Calculated properties

Within HSE03, a thin film exposing the (11-20) face of BeSiP2 (film thickness ~11 Å, plane indexed on the ordered lattice) is found to have a conduction band minimum below the vacuum level of 4.97 eV.

Within PBEsol, the neutral Ca self-interstitial in Ca2Ge (Fm-3m, #225) (48-atom simulation cell, Ge-rich chemical potentials) is found to have an E_f of 1.28 eV.

Within RPBE, HfWCN (P3m1) is found to have a D(E) averaged from about 0.4 eV below to about 0.4 eV above EF of 0.381 states/eV per atom.

BiSbSeTe2 (Cm, #8) was studied in LAK, where its conduction-band effective mass equals 0.15 m_0.

The (110) surface of NbTe4 (P4/mcc) (9.4 Å film) was studied in PBE, where its mean nearest-neighbor separation equals 2.859 angstrom, its distance between the top and bottom atomic planes of the slab equals 8.492 angstrom and its shortest interatomic distance d_min equals 2.828 angstrom.

Within PBEsol, SnSi3 (R3m, #160) is found to have a unit-cell edge length a of 4.035 angstrom and a unit-cell edge length c of 19.86 angstrom.

Sr2ZrSnO6 (P4/mbm) was studied in r2SCAN, where its computed E_gap equals 3.69 eV.

Measurements on Cs2Se3 (Cmc21) find a = 8.015, b = 11.406, c = 8.282 Å (diffraction, on the paper's own axes). Cs2Se3 (Cmc21, #36) was studied in PBE, where its unit-cell edge length a equals 8.097 angstrom, its b-axis length equals 11.78 angstrom, its unit-cell edge length c equals 8.479 angstrom, its crystallographic density Dx equals 4.128 g/cm³, its mean nearest-neighbor separation equals 2.887 angstrom and its shortest interatomic distance d_min equals 2.404 angstrom.